DFT results

Q: What does r2SCAN+U give for GdCuMg2Mo6O16 in P3m1?
A: The K0 is 175 GPa.

Q: What does HSE give for CaSiAs2 in I-42d?
A: The Nv*K* for holes (HSE06) is 1.2, the minimum effective mass of holes over all directions at the HSE06 level is 0.18 mₑ, the mh* in the heaviest direction (HSE06) is 0.54 mₑ, the smallest HSE06-calculated vertical energy distance from the hole band to the next band near the VB edge is 1.24 eV, the assured hole Fermi surface complexity factor (HSE06) is 1.2 and the assured valence-band density of states effective mass at the HSE06 level is 0.36 mₑ.

Task: estimate the r²SCAN result for Ga2ZrSe4(11-20) surface in P3m1.
Answer: E_surf 0.68 J/m^2

Task: estimate the r²SCAN result for half-Heusler TiRhSb in F-43m.
Answer: decomposition energy (negative if stable) -278 meV atom⁻¹

Q: What does r2SCAN+rVV10 give for RbErZnSe3(041) surface in Cmcm (remark: perhaps lowered by a distortion)?
A: The E_surf is 0.51 J/m^2.

Q: What does HSE give for MgTe in P6_3/mmc?
A: The computed minimum direct band gap is 2.17 eV and the computed Eg (with SOC) is 1.28 eV.
Experimentally, MgTe (F-43m) has a band gap of 3.6 eV. Experimentally, MgTe (phase not stated) has a band gap of 3.49 eV.

Task: estimate the r2SCAN, against HSE06's band edges result for a F interstitial defect in HfSiO4 in I4_1/amd.
Answer: acceptor level above the VBM 2.35 eV and energy separation between the deepest defect level and the nearest band edge 2.35 eV

Task: estimate the RPBE result for ThN2(201) surface in C2/m.
Answer: adsorption energy of atomic hydrogen at the GGA-RPBE level -0.68 eV

Q: What does r2SCAN+rVV10 give for Rb3Ag11Cd10 in P-6?
A: The atomic volume is 27.6 Å³ per atom.

Task: estimate the r2SCAN+rVV10 result for AgTiP2S6 in C2 (remark: the magnetic order is undecided).
Answer: largest atom-resolved magnetic moment 0.79 μB, μ_0M_s 0.06 T and energy advantage of parallel spin alignment over the best alternative arrangement 1 meV per magnetic atom

Q: What does the study of adsorption in HSE06+D4 (starting from r2SCAN's structures) give for YAgSb2(112) surface in P4/nmm?
A: The energy change on hydrogen adsorption using the HSE06 hybrid functional with Grimme's D4 dispersion is -0.11 eV, the E_ads of CO (HSE06+D4) is -0.74 eV and the difference in adsorption energies (H minus CO) at the HSE06-D4 level is 0.63 eV.

Task: estimate the r²SCAN result for TiRu3Ga3 in Cmcm.
Answer: atomic volume 13.9 Å³ per atom

Task: estimate the r²SCAN result for RaMgGe in P4/nmm.
Answer: heat of formation -0.54 eV/atom

Task: estimate the r2SCAN+rVV10 result for ordered InSb0.25As0.25P0.5 in I-4.
Answer: heat of formation -0.30 eV/atom

Task: estimate the r²SCAN result for Li2FeAlO4(110) surface in C222_1.
Answer: valence band maximum below the vacuum level 5.55 eV

Task: estimate the r²SCAN result for Cs4KTiWO3F9 in Pm.
Answer: crystallographic density Dx 4.48 g/cm3, decomposition energy (negative if stable) 69 meV atom⁻¹ and cohesive energy per atom 4.80 eV/atom

Task: estimate the r²SCAN result for Y2Pd3H9 in P6/mmm.
Answer: K0 59 GPa

Q: What does rev-vdW-DF2 give for α-TiNI?
A: The heat of formation is -1.26 eV/atom.

Q: What does r²SCAN give for Ga2VO4(AsO4) in Amm2?
A: The shear modulus is 62 GPa and the Young's modulus of elasticity is 156 GPa.

Q: What does the study of doping limits (r2SCAN, against HSE06's band edges) give for La3BiO6 in Ia-3?
A: The p-type Fermi-level pinning energy above the valence-band maximum is 0.29 eV and the n-type doping limit (E_CBM − EF) is 2.03 eV.

Task: estimate the r²SCAN result for a neutral Ga vacancy defect in Zr6RhGa2 in P-62m (gallium chemical potential at its upper limit).
Answer: ΔEf 3.39 eV

Task: estimate the RPBE result for Ru3Pt2(0001) surface in P6_3/mmc.
Answer: adsorption energy of atomic oxygen at the GGA-RPBE level 2.15 eV

Task: estimate the r2SCAN+rVV10 result for spinel Y2ZnSe4.
Answer: net magnetization 0.00 μB per atom

Task: estimate the r2SCAN+rVV10 result for SrY6ThON7 in P4/mmm.
Answer: atomic volume 15.2 Å³ per atom

Task: estimate the r²SCAN result for ErScNi in I41/amd.
Answer: crystallographic density Dx 7.53 g/cm3, decomposition energy (negative if stable) 61 meV atom⁻¹ and density of states at the Fermi energy 0.53 per eV per atom

Task: estimate the r2SCAN+D4 result for SbO(AsO4) in P212121.
Answer: shear modulus 46 GPa and Young's modulus of elasticity 112 GPa

Q: What does HSE give for Pb3WN4 in R3m?
A: The computed minimum direct band gap is 3.10 eV and the crystallographic density Dx is 8.33 g/cm3.

Q: What does r²SCAN give for CsTa18Nb4S4 in P4/mmm?
A: The heat of formation is -0.34 eV/atom.

Q: What does r²SCAN give for Ca5Sn2(131) surface in Cccm?
A: The E_surf is 0.59 J/m^2.

Q: What does r²SCAN give for a H interstitial defect in Ca3Pd15Bi2 in P6_3/mmc?
A: The single-atom hydrogen binding energy in the host is 0.87 eV, the ΔV_rel(H_i) is 3.0 Å³ and the change in the cell's net magnetic moment due to a single hydrogen interstitial is 0.00 μB.

Q: What does r²SCAN give for low clinoenstatite MgSiO3?
A: The atomic volume is 10.4 Å³ per atom.
When it is measured, the volume is 10.39 Å³/atom (diffraction).

Q: What does r²SCAN give for Rb3Cr7O12 in C2/m (remark: the magnetic order is undecided)?
A: The net magnetization is 0.41 μB per atom.